{"formula": "CoMoP2", "sg": "P63/mmc", "case": "(10-10) surface, 14.2 Å film", "xc": "WC", "electron work function [eV]": 4.99}
{"formula": "AsBa₄N₂SbZn₂", "sg": "Pm, no. 6", "xc": "DFT-HSE06", "cell parameter a [angstrom]": 7.291, "b lattice parameter [angstrom]": 4.282, "lattice parameter c [angstrom]": 9.297, "theoretical density [g/cm^3]": 5.464, "nearest-neighbor distance averaged over all atoms [angstrom]": 2.377, "average distance between Sb and its 2 nearest neighbours [angstrom]": 2.634}
{"formula": "B₂CRh₂Y", "sg": "I4/mmm, no. 139", "case": "(100) slab, 5.6 Å film", "xc": "DFT-HSE06", "remark": "doubtful: it includes the strain energy of another functional's geometry", "γ_surf [J/m2]": 2.08}
{"formula": "titanium monosilicide", "sg": "Cmcm, no. 63", "case": "(010) slab, 14.0 Å film", "xc": "HSE12s", "remark": "doubtful: it includes the strain energy of another functional's geometry", "γ_surf [J/m2]": 2.13}
{"formula": "HfS₆Zr₃", "sg": "C2/m, no. 12", "xc": "SG4", "remark": "doubtful: it includes the strain energy of another functional's geometry", "formation energy per atom [eV per atom]": -1.66}
{"formula": "As₈IrPd₃", "sg": "R3̄, no. 148", "case": "(0001) slab, 3.5 Å film", "xc": "DFT-PBEsol", "remark": "doubtful: the cells may differ in a second way, such as a distortion that only some of them made, so their differences needn't come from the stated change", "γ_surf [J/m2]": 0.85}
{"formula": "RuPt2CuAl2", "sg": "P-4m2", "case": "neutral Cu interstitial, 24-atom cell, from the pure elements", "xc": "DFT-r2SCAN", "remark": "doubtful: a reported test of magnetic order or of stability may not show what is said of it", "formation energy [eV]": -1.00}
{"formula": "InMg₂Nb", "sg": "P4/mmm, no. 123", "case": "Mg(In)⁰, 32-atom cell, from the pure elements", "xc": "PET-OMat-S (machine-learned potential)", "formation energy [eV]": 0.63}
{"formula": "Cs2AlH3F2", "sg": "Amm2", "xc": "DFT-HSE06", "θD from the mean sound velocity [K]": 240.8}
{"formula": "BiIn₂Se₄", "sg": "Imma, no. 74", "case": "P(Se) (next to 1 Bi and 3 In), 1 in 16", "xc": "WC", "near-Fermi-level density of states (DOS, window half-width ≈ 0.4 eV) [states/eV per atom]": 0.212}
{"formula": "Ca₄PSn", "sg": "P4/mmm, no. 123", "xc": "PET-OMat-S (machine-learned potential)", "volume [A^3/atom]": 31.2}
{"formula": "Cu₁₀MgSr", "sg": "Pmmm, no. 47", "xc": "DFT-r2SCAN", "near-Fermi-level density of states (DOS, window half-width ≈ 0.4 eV) [states/eV per atom]": 0.320}
{"formula": "Mg₅Zn₃", "sg": "C2/m, no. 12", "case": "Ga(Zn) (next to 8 Mg and 4 Zn), 1 in 12", "xc": "TM", "near-Fermi-level density of states (DOS, window half-width ≈ 0.4 eV) [states/eV per atom]": 0.328}
{"formula": "CGeSi₂", "sg": "Cm, no. 8", "case": "(010) slab, 8.3 Å film", "xc": "DFT-HSE06", "computed min. direct gap [eV]": 1.132}
{"formula": "Ge₂NiY₆", "sg": "P6̄2m, no. 189", "xc": "OFR2", "volume [A^3/atom]": 24.3}
{"formula": "γ2-Al₈Mn₅", "xc": "MGGAC", "near-Fermi-level density of states (DOS, window half-width ≈ 0.4 eV) [states/eV per atom]": 0.448, "spin polarization near EF [%]": -22.92, "maximum site-projected spin moment [μ_B]": 3.439}
{"formula": "face-centered cubic silver", "case": "W(Ag), 1 in 27", "xc": "DFT-r2SCAN", "remark": "doubtful", "near-Fermi-level density of states (DOS, window half-width ≈ 0.4 eV) [states/eV per atom]": 0.433}
{"formula": "Nb3N", "sg": "Pnma", "case": "(100) surface, 11.0 Å film", "xc": "DFT-r2SCAN", "near-Fermi-level density of states (DOS, window half-width ≈ 0.2 eV) [states/eV per atom]": 0.573}
{"formula": "hexagonal InNi₃", "xc": "DFT-HSE06", "near-Fermi-level density of states (DOS, window half-width ≈ 0.2 eV) [states/eV per atom]": 0.377, "spin polarization near EF [%]": -32.59, "maximum site-projected spin moment [μ_B]": 0.629}
{"formula": "C₂TaTi₃", "sg": "R3̄m, no. 166", "case": "Va(C)⁰ (next to 2 Ta and 4 Ti), 24-atom cell, from the pure elements", "xc": "DFT-r2SCAN", "formation energy [eV]": 2.99}
{"formula": "Hg₂S₄SeZn₃", "sg": "Cm, no. 8", "case": "(010) slab, 7.9 Å film", "xc": "r2SCAN+D4", "EA [eV]": 4.24}
{"formula": "MoW₃", "sg": "I4/mmm, no. 139", "xc": "PET-OMat-S (machine-learned potential)", "volume [A^3/atom]": 16.1}
{"formula": "USiO4", "sg": "I41/a", "xc": "HISS", "maximum site-projected spin moment [μ_B]": 1.716}
{"formula": "N₂Si", "sg": "Pa3̄, no. 205", "case": "Ru(Si), 6.25% Ru", "xc": "DFT-r2SCAN", "computed largest Eg near the Fermi energy [eV]": 3.268, "computed HOMO-LUMO gap [eV]": 0.000}
{"formula": "La3Cu4Al4", "sg": "I-42m", "case": "Au substituting for Cu, 1 in 12", "xc": "DFT-HSE06", "near-Fermi-level density of states (DOS, window half-width ≈ 0.4 eV) [states/eV per atom]": 0.431}
{"formula": "SnGeO4", "sg": "C2/m", "case": "(001) surface, 7.4 Å film", "xc": "DFT-r2SCAN", "γ_surf [J/m2]": 0.63}
{"formula": "AgCaSr", "sg": "I4mm, no. 107", "case": "(100) slab, 5.7 Å film", "xc": "DFT-PBEsol", "γ_surf [J/m2]": 0.68}
{"formula": "WC-type hafnium monosulfide", "case": "(112̄0) slab, 11.7 Å film", "xc": "DFT-HSE06", "near-Fermi-level density of states (DOS, window half-width ≈ 0.2 eV) [states/eV per atom]": 0.397}
{"formula": "Cu2SiS3", "sg": "Cmc21", "case": "Fe substituting for Si, 1 in 6", "xc": "r2SCAN+rVV10", "remark": "doubtful: the moment doesn't fit the electron count, so bands are partly filled on this k-mesh", "computed largest Eg near the Fermi energy [eV]": 0.239, "computed HOMO-LUMO gap [eV]": 0.000, "measured": "undoped Cu2SiS3 (Cc): band gap 2.56 eV (powder)"}
{"formula": "CoIr₂Ru", "sg": "I4̄m2, no. 119", "xc": "PET-OMat-S (machine-learned potential)", "formation energy per atom [eV per atom]": 0.03}
{"formula": "rubidium hydrosulfide", "sg": "Cmcm, no. 63", "case": "(100) slab, 4.9 Å film", "xc": "BLYP", "EA [eV]": 1.35}
{"formula": "Y3Fe2B2N3", "sg": "I4/mmm", "case": "(100) surface, 3.4 Å film", "xc": "DFT-r2SCAN", "net magnetization [μB/atom]": 0.42}